Calculated properties

formula, symmetry, system, theory, remark, result, measured
Au1 Co3, "Pm-3m, no. 221", -, DFT-PBEsol, -, θD^el 417.7 K, -
beryllium (Be), "P63/mmc, no. 194", "(11-20) surface plane, 6.8 Å slab", DFT-r2SCAN, -, electron work function 3.99 eV, "Be (hcp, P63/mmc): work function = 4.98 eV"
Pd1 Pt1 Se2 Te2, -, 2D sheet, MS2, doubtful, ionization energy 5.27 eV, -
Ru2PtNi, Cm, "(010) surface, 6.6 Å film", DFT-PBEsol, -, average nearest-neighbour interatomic distance 2.506 Å; z_max − z_min of the slab's atomic positions 5.226 Å; shortest interatomic contact 2.434 Å, -
ordered Mg0.5Zn0.5Se, "P3m1, no. 156", "(11-20) surface plane, 8.3 Å slab", DFT-PBE, -, E_vac − E_CBM 3.68 eV, -
alpha-PbO2-type GeO2, Pbcn, "Ag substituting for Ge, 1 in 8", DFT-PBEsol, -, theoretical largest spacing between adjacent energy levels near the Fermi level 0.857 eV; theoretical E_gap (HOMO-LUMO) 0.000 eV, "undoped GeO2 (rutile, P42/mnm): band gap = 4.68 eV"
Sb2 Sn2 Te5, "Cm, no. 8", "(010) surface plane, 12.4 Å slab", DFT-PBEsol, -, ionization energy 4.50 eV, -
C2 Si1 W1, "R3m, no. 160", -, WC, -, theoretical electronic band gap 0.00 eV, -
In4Se3S, Cm, "sheet, 2 layers", PBE+D3(BJ), -, theoretical minimum direct band gap 1.168 eV, -
As4 Ge3, "P-43m, no. 215", "neutral germanium vacancy, 28-atom supercell", DFT (LDA), -, theoretical E_gap (HOMO-LUMO) 0.100 eV, -
Si8 Ta3 Ti1, "C222, no. 21", "neutral hydrogen in an interstitial position, 24-atom supercell, elemental reference states", DFT-PBEsol, -, formation enthalpy 0.86 eV, -
Ag1 Al2 Co1, "P4mm, no. 99", "(110) surface plane, 9.0 Å slab", DFT-PBE, doubtful: it includes the strain energy of another functional's geometry, specific surface energy 1.01 J/m², -
ordered Hf0.6Ti0.4N, "R-3m, no. 166", "zirconium dopant on a hafnium site (site 1 of 2), dopant: Zr, 8.33%", DFT-PBE, -, density of states N(E) averaged over approximately EF ± 0.4 eV 0.364 states/eV per atom, -
half-Heusler LiAlGe, -, -, PBEsol+D3(BJ), -, density of states N(E) averaged over approximately EF ± 0.4 eV 0.040 states/eV per atom, -
CsCdBr3, P63/mmc, -, DFT-PBEsol, -, V/N 33.7 Å3/atom, "CsCdBr3 (P63mc): volume = 34.87 Å³/atom (293 K, diffraction)"
β-MoSi2, P6222, "neutral Li interstitial, 27-atom cell", WC, -, theoretical E_gap (HOMO-LUMO) 0.000 eV, -
I1 Mo1 P1, "P63mc, no. 186", -, DFT (LDA), -, formation enthalpy -0.15 eV atom⁻¹, -
C3 Cd2 Mg1 N6, "C2/m, no. 12", "(010) surface plane, 15.5 Å slab", SevenNet-0 (machine-learned potential), -, specific surface energy 0.37 J/m², -
ordered Hf0.5Zr0.5S2, "P2/m, no. 10", "2D sheet, 2-layer-thick film", DFT-PBE, -, ionization energy 6.44 eV, -
cesium (Cs), -, "(110) surface slab, approximately 8 Å thick, with Rb on the outermost Cs sites", PBE+SOC, -, electron work function 0.84 eV, -
As1 Cl3 I3 Sb1, "P3, no. 143", -, DFT-HSE06, -, theoretical electronic band gap 3.50 eV, -
N3 Ti2 Zr1, "I4/mmm, no. 139", "tungsten dopant on a titanium site, substituted fraction x = 1/10", DFT-PBE, -, density of states N(E) averaged over approximately EF ± 0.4 eV 0.413 states/eV per atom, -
Ge1 Si5 W3, "Fmm2, no. 42", "gallium dopant on a silicon site (next to 3 Ge, 2 Si and 5 W), substituted fraction x = 1/15", DFT-r2SCAN, doubtful: it includes the strain energy of another functional's geometry, substitutional energy 0.44 eV, -
Ir1 O4 W1, "Cmmm, no. 65", "(100) surface plane, 13.2 Å slab", BLYP, doubtful: it includes the strain energy of another functional's geometry, specific surface energy 1.41 J/m², -